DFT results

- Rb2SSb2Sc2 (I4/mmm): r²SCAN+rVV10 real permittivity ε′ at 633 nm 8.4, absorptive part ε2 of the complex permittivity for 633 nm light 6.4
- K2NiF4-type caesium tetrachlorocadmate: hybrid DFT (HSE06) calculated minimum vertical gap between the valence and conduction bands 5.05 eV, calculated band gap with SOC 4.53 eV [measured: Cs2CdCl4 (Ruddlesden-Popper n=1, I4/mmm): optical gap 4.91 eV (nanostructure, 11 nm, diffuse reflectance UV-vis)]